{"formula": "Ir4GeSi3", "sg": "R3", "case": "on the lattice of Co4GeSi3", "xc": "PBEsol", "density of states within about 0.2 eV of the Fermi level [states/eV per atom]": 0.070}
{"formula": "SnSe", "sg": "Cmcm", "case": "-1.5% uniaxial strain along [100]", "xc": "optB88-vdW", "electron effective mass [electron masses]": 0.23}
{"formula": "ordered InTe0.5Se0.5", "case": "two-dimensional (2D) nanosheet, ε_biax = +1% in plane", "xc": "PBE", "energy relative to the unstrained cell [meV/atom]": 1.278, "mean in-plane stress, positive in tension [N/m]": 0.529}
{"formula": "ordered Cd2MnSe1.5Te1.5", "sg": "Pm", "xc": "SevenNet-l3i5 (machine-learned potential)", "formation energy [eV per atom]": -0.44}
{"formula": "RbCdCoF5", "sg": "Imma", "xc": "PBE+U", "formation energy [eV per atom]": -2.48}
{"formula": "PtCu3Al", "sg": "R3m", "xc": "PET-OMat-S (machine-learned potential)", "formation energy [eV per atom]": -0.12}
{"formula": "HfNb3Mo2C3", "sg": "P3m1", "xc": "PET-OMat-S (machine-learned potential)", "elastic constant C44 [GPa]": 64.30, "Poisson's ratio (Hill average)": 0.314, "longitudinal speed of sound in a polycrystal [km/s]": 6.027, "transverse speed of sound in a polycrystal [km/s]": 3.138, "elastic Debye temperature [K]": 433.9}
{"formula": "Zr2NTe", "sg": "Pmm2", "xc": "SevenNet-l3i5 (machine-learned potential)", "volume [Å³ per atom]": 18.7}
{"formula": "PtZn3SiS2", "sg": "R-3m", "xc": "LDA", "remark": "doubtful: it includes the strain energy of another functional's geometry", "formation energy [eV per atom]": 0.07}
{"formula": "Zn2PCl", "sg": "P3m1", "case": "+3% biaxial strain in the (0001) plane", "xc": "HSE06", "theoretical band gap [eV]": 0.52}
{"formula": "RbBe2BO3F2", "sg": "R32", "case": "-2.4% biaxial strain in the (0001) plane", "experiment": "unstrained RbBe2BO3F2 (R32): optical gap 8.18 eV (UV absorption edge)", "xc": "PW91", "theoretical band gap [eV]": 6.09}
{"formula": "ZrTaGe2", "sg": "Pmm2", "case": "uniaxially strained by -2.4% along [010]", "xc": "PET-OMAD-S (machine-learned potential)", "remark": "doubtful: it relaxed to a cell whose proportions differ from the given one's by over 8%", "volume [Å³ per atom]": 17.6}
{"formula": "ZrPtS4", "sg": "P2/m", "xc": "PBE+D3(BJ)", "theoretical band gap [eV]": 0.59}
{"formula": "WMoCo6", "sg": "P-6m2", "xc": "r²SCAN", "density of states within about 0.2 eV of the Fermi level [states/eV per atom]": 0.657, "spin polarisation near the Fermi level [%]": 18.07, "largest spin moment on one atom [μB]": 0.675}
{"formula": "GaAl5P3As3", "sg": "Cm", "xc": "PBE", "volume [Å³ per atom]": 22.2}
{"formula": "hawleyite (cadmium(II) sulfide)", "experiment": "volume 24.81 Å³/atom (diffraction)", "xc": "PBEsol", "volume [Å³ per atom]": 24.9}
{"formula": "Ba3HfO5", "sg": "I4/mcm", "xc": "SevenNet-l3i5 (machine-learned potential)", "bulk modulus [GPa]": 57}
{"formula": "Mg3ZnO4", "sg": "P3m1", "xc": "rigid-ion Morse (force field)", "volume [Å³ per atom]": 12.0}
{"formula": "ordered CoAs0.5Sb0.5", "sg": "Cm", "xc": "LDA", "theoretical band gap [eV]": 0.00}
{"formula": "Co2MoVAs4", "sg": "P-6m2", "case": "on the lattice of Co2MoVP4", "xc": "PW91", "density of states within about 0.2 eV of the Fermi level [states/eV per atom]": 0.446}
{"formula": "CuInSe2", "sg": "Pmn21", "experiment": "CuInSe2 (I-42d): volume 24.26 Å³/atom (diffraction)", "xc": "MACE-MPA-0 (machine-learned potential)", "volume [Å³ per atom]": 25.6}
{"formula": "YRh2Si2", "sg": "I4/mmm", "xc": "PBEsol", "volume [Å³ per atom]": 16.0}
{"formula": "RuNiGeSi", "sg": "P2_1", "case": "uniaxially strained by +0.5% along [010]", "xc": "PBEsol", "volume [Å³ per atom]": 12.6}
{"formula": "cubic barium dichloride", "xc": "PBE", "remark": "without LO-TO splitting", "highest zone-center phonon [cm⁻¹]": 154}
{"formula": "ordered LiHgSnSb1.5As0.5", "sg": "Fmm2", "xc": "r²SCAN", "density of states within about 0.2 eV of the Fermi level [states/eV per atom]": 0.193}
{"formula": "GeSc4Te7", "sg": "P-3m1", "xc": "HSEsol", "theoretical smallest direct gap [eV]": 1.782}
{"formula": "LaScTa2O8", "sg": "Cm", "case": "uniaxially strained by -0.75% along [001]", "xc": "PBEsol", "energy relative to the unstrained cell [meV/atom]": 0.374, "uniaxial stress, positive in tension [GPa]": -1.027}
{"formula": "CuGaTi2O6", "sg": "R3", "case": "uniaxially strained by -0.8% along [1-100]", "xc": "PBE", "remark": "doubtful", "hole mass (harmonic mean over directions) [m_e]": 5.046}
{"formula": "SnSi4C3Ge2", "sg": "R3m", "case": "at a pressure of 3 GPa", "xc": "PBEsol", "density of states within about 0.2 eV of the Fermi level [states/eV per atom]": 0.169}
{"formula": "Au2In3Sb", "sg": "R3m", "case": "-2.25% biaxial strain in the (0001) plane", "xc": "WC", "density of states within about 0.2 eV of the Fermi level [states/eV per atom]": 0.377}
{"formula": "HfSSe", "case": "two-dimensional (2D) nanosheet, uniaxially strained by +1.6% along a shortest lattice vector, transverse dimensions unchanged", "xc": "LDA", "ionization energy [eV]": 5.99}
{"formula": "InGaS3", "sg": "P6_3/mmc", "xc": "PBE", "remark": "without LO-TO splitting", "highest zone-center phonon [cm⁻¹]": 348}